## hexagonal As2 Co1 Zr2 in P6_3/mmc, No. 194
PET-OMat-S (machine-learned potential) results
volume: 17.6 Å³ per atom

## HfSnPt2Se8 in P2/m, +1.5% biaxial strain in the (001) plane
r2SCAN+rVV10 results
volume: 24.1 Å³ per atom

## hexagonal Cu1 Ge1 Tm1 in P6_3mc, No. 186, +2.4% uniaxial strain along [11-20]
SevenNet-0 (machine-learned potential) results
volume: 18.4 Å³ per atom

## orthorhombic Al1 C2 V5 in Immm, No. 71
hybrid DFT (HSE06) results
volume: 11.2 Å³ per atom

## tetragonal Cr1 Ni1 P1 Pt4 in P4/mmm, No. 123
PET-OMat-S (machine-learned potential) results
volume: 14.6 Å³ per atom

## La2FeIr4Pb3 in P-4m2
DFT-PBEsol results
volume: 21.5 Å³ per atom

## CdHg3Zn4Se8 in P3m1
SOGGA results
volume: 25.2 Å³ per atom

## tetragonal C1 N1 Ti4 in I-4m2, No. 119
DFT-PBEsol results
volume: 12.7 Å³ per atom

## D0a MoNi3, -1.2% biaxial strain in the (010) plane
PET-OMat-S (machine-learned potential) results
volume: 11.6 Å³ per atom
expt.: unstrained MoNi3 (Pmmn): volume 11.90 Å³/atom (diffraction)

## rhombohedral S3 Se3 Sn2 Ti1 in R3, No. 146
r2SCAN+rVV10 results
volume: 23.9 Å³ per atom

## GdMnRuSi2 in I-4m2
DFT-PBEsol results
volume: 16.0 Å³ per atom

## monoclinic ordered Sn0.5Ge0.5Se0.5Te0.5 in Pm, No. 6, +3% biaxial strain in the (001) plane
r2SCAN+rVV10 results
volume: 29.2 Å³ per atom

## cubic K2 S6 Ta1 Zr1 in Fm-3m, No. 225
N12 results
volume: 23.2 Å³ per atom

## Au3Cu in Pm-3m
WC results
volume: 16.0 Å³ per atom
expt.: volume 15.76 Å³/atom (diffraction)

## orthorhombic Ba1 Bi2 S4 in Cmcm, No. 63
PET-MAD-S 1.6 (machine-learned potential) results
volume: 27.7 Å³ per atom

## trigonal Nb1 S2 Se4 Sn2 in P3m1, No. 156
rev-vdW-DF2 results
volume: 22.9 Å³ per atom